Computed values

Within PBEsol+D3(BJ), Na3Ba2SrAsSb2 (space group Amm2) is found to have a calculated band gap of 0.75 eV.

Within HSE06+D3(BJ), C2N4O4S3 (space group C2/c) is found to have an electron effective mass of 3.08 electron masses.

Within HSE, intermetallic Ni2Cu2In5Bi (space group P3m1) is found to have a formation energy of -0.06 eV per atom.

MgCd5S3Te3 (space group P3m1) was studied in MACE-MPA-0 (machine-learned potential), where its volume equals 31.1 Å³ per atom.

Within optB88-vdW, the copper silver iridium bromide CuAgIrBr6 (space group R3) (ε_biax = +2.4% in the (0001) plane) (remark: doubtful: the smearing may have much effect on the result) is found to have a magnetic moment of 0.09 μB per atom.

NbTiW4CN5 (space group Pm) was studied in r²SCAN-L, where its density of states within about 0.4 eV of the Fermi level equals 0.322 states/eV per atom.

Ga2CS (space group P-4m2) was studied in GGA-PBEsol, where its formation energy equals -0.14 eV per atom.

Within GGA-PBEsol, GaB3N3As (space group P3m1) (remark: without LO-TO splitting) is found to have a highest zone-center phonon of 1079 cm⁻¹.

Within PET-OMat-S (machine-learned potential), the palladium telluride PdTe (space group Fm-3m) (ε_biax = +1% in the (001) plane) is found to have an energy relative to the unstrained cell of 2.846 meV/atom and a mean in-plane stress, positive in tension of 1.942 GPa.

Within r²SCAN, PbCO3 (space group Pmmn) is found to have a volume of 12.4 Å³ per atom. In experiments on PbCO3 (Pnma), the volume is 13.50 Å³/atom (diffraction).

Within PET-OMat-S (machine-learned potential), intermetallic Nb5MnRh4 (space group P4/mmm) is found to have a lowest optical phonon at the zone centre (negative if imaginary) of 37.18 cm⁻¹.

Within HSE, Ti3Mo5 (space group Im-3m) (remark: doubtful: it includes the strain energy of another functional's geometry) is found to have a formation energy of 0.00 eV per atom.

Within SevenNet-0 (machine-learned potential), Ga2AlPAs2 (space group Imm2) (ε_biax = -1% in the (010) plane) is found to have a volume of 22.4 Å³ per atom.

the tungsten ruthenium nickel silicide WRu3NiSi5 (space group P4mm) was studied in GGA-PBEsol (remark: without LO-TO splitting), where its highest zone-center phonon equals 446 cm⁻¹.

Within MACE-MPA-0 (machine-learned potential), the titanium niobium indium carbide TiNbInC (space group P-3m1) (in the unit cell of HfNbInC) is found to have an elastic constant C44 of 56.07 GPa, a Poisson's ratio (Hill average) of 0.226, a longitudinal speed of sound in a polycrystal of 5.343 km/s, a transverse speed of sound in a polycrystal of 3.181 km/s and an elastic Debye temperature of 407.7 K.

Sc3Ga2N5 (space group I-4m2) (-3.6% biaxial strain in the (001) plane) was studied in GGA-PBEsol, where its electron effective mass equals 0.87 electron masses.